Computed values

NiAl2B2 (No. 127); r²SCAN; average volume per atom: 9.6 Å³/atom
CuGaTi2O6 (No. 146), -2.4% (10-10) biaxial strain; MACE-MPA-0 (machine-learned potential); average volume per atom: 10.3 Å³/atom
HfCrNb2C4 (No. 12), non-spin-polarized; GGA-PBEsol; DOS near E_F (about ±0.4 eV): 0.582 states/eV per atom; total energy with respect to the ferromagnetically initialized calculation: 167.6 meV per Cr atom
L10 NiFe (No. 123); GGA-PBEsol (remark: not the ground state); volumetric mass density: 8.967 g/cm^3; nearest-neighbor distance averaged over all atoms: 2.455 Å; lattice parameter along the a axis: 2.455 Å; c-axis lattice parameter: 3.518 Å; avg. NN distance at the Ni site (12 neighbors): 2.466 Å [experimental value: a = 2.533, c = 3.582 Å (diffraction); NiFe (tetrataenite, P4/mmm): density = 8.28 g/cm³]
ZnCl2 (No. 166); LDA; computed smallest valence-to-conduction band gap at the same k-point: 3.962 eV
RuNi3 (No. 221), at the lattice parameters of RuPd3; r²SCAN; elastic-constant Debye temperature T_D: 317.5 K
ordered Mg0.5Cd0.25Zn0.25S (No. 156), -1.2% (0001) biaxial strain; GW (G0W0@r2SCAN); computed smallest valence-to-conduction band gap at the same k-point: 3.297 eV
ordered W0.75Mo0.25O3 (No. 107), +2% (110) biaxial strain; PET-MAD-S 1.6 (machine-learned potential); strain energy: 6.347 meV/atom; mean in-plane normal stress in the tension-positive convention: 3.580 GPa
KGeBi (No. 186); PET-OMat-S (machine-learned potential) (remark: without LO-TO splitting); highest phonon wavenumber at q = 0 (without LO–TO splitting): 177 1/cm
Co2MnGa (No. 123), P4/mmm ordered phase, 67% dissimilar pairs; r²SCAN; volumetric mass density: 8.705 g/cm^3; nearest-neighbor distance averaged over all atoms: 2.457 Å; lattice parameter along the a axis: 5.716 Å; c-axis lattice parameter: 5.663 Å
Mg2HgZn2Se5 (R3m); AK13; directional harmonic mean hole mass ⟨1/m_h*⟩⁻¹: 0.555 m_e
CsMnC3N3 (No. 225), under uniaxial strain of -1.5% in the [111] direction; r²SCAN; total magnetic moment per atom: 0.12 μB/atom
S (No. 15); r2SCAN+D3(BJ); electron effective mass m*: 1.38 m_e
Cr3Zn3O8 (No. 166); HSE; computed electronic band gap: 0.00 eV
MgPb3Se2Te2 (No. 65); GGA-PBEsol; lowest photon energy hν with α ≥ 10 μm⁻¹: 1.496 eV; reflectivity at 589 nm: 58.32 %; refractive index n (λ = 589 nm): 6.043; k at 589 nm: 2.898; refractive index n (λ = 193 nm): 1.380; k at 193 nm: 1.969
Y2InGaAl3Sb7 (No. 8); PET-OMat-S+D3(BJ) (machine-learned potential); enthalpy of formation: -0.19 eV per atom
FeI3 (P-31m); r²SCAN; largest local spin magnetic moment μ_spin: 3.851 Bohr magnetons
SrNbPO2 (No. 123); MACE-MPA-0 (machine-learned potential) (remark: without LO-TO splitting); highest phonon wavenumber at q = 0 (without LO–TO splitting): 308 1/cm
HfNi2Si2 (No. 139), under uniaxial strain of +1.5% in the [100] direction; PET-OMat-S (machine-learned potential); average volume per atom: 13.6 Å³/atom
InScBrI3 (No. 1), at the lattice parameters of AuScBrI3; r2SCAN0+SOC; computed smallest valence-to-conduction band gap at the same k-point: 2.672 eV
Hg2SSe (R3m), R3m order with 12% unlike pairs; r²SCAN; average volume per atom: 27.9 Å³/atom
PbGe2Si5 (Pmm2), at 6 GPa; r²SCAN (remark: doubtful); k at 589 nm: 0.387
Ir3Co4 (Immm); PBEsol+SOC; DOS near E_F (about ±0.2 eV): 1.310 states/eV per atom; largest local spin magnetic moment μ_spin: 1.090 Bohr magnetons; largest magnitude of the atomic orbital moment μ_L: 0.067 Bohr magnetons
B2SbAs (No. 156); HSEsol (remark: doubtful: it includes the strain energy of another functional's geometry); energy per atom referenced to the Cm-ordered phase with 44% unlike pairs: 11.13 meV/atom
BaReF6 (No. 166); SevenNet-0 (machine-learned potential); wavenumber of the lowest-lying optical phonon at the Brillouin zone centre (negative if imaginary): -47.91 1/cm
Ca4SnTe5 (No. 139), pressure: 3 GPa; GGA-PBEsol; directional harmonic mean hole mass ⟨1/m_h*⟩⁻¹: 0.077 m_e
Pb4SiGe3 (R3m); LDA; DOS near E_F (about ±0.2 eV): 0.387 states/eV per atom
YRu (No. 166); r2SCAN+D3(BJ)-ATM; enthalpy of formation: 0.06 eV per atom
ScAuIn (No. 189); HSE; DOS near E_F (about ±0.2 eV): 0.189 states/eV per atom
ordered Zr0.5Ti0.5Ir2Cu (No. 123); MACE-MPA-0 (machine-learned potential); average volume per atom: 14.7 Å³/atom
HfNbF6 (No. 139); OFR2; computed electronic band gap: 0.00 eV
gamma-ZrH; LDA; average volume per atom: 12.4 Å³/atom [experimental value: volume = 13.01 Å³/atom (diffraction)]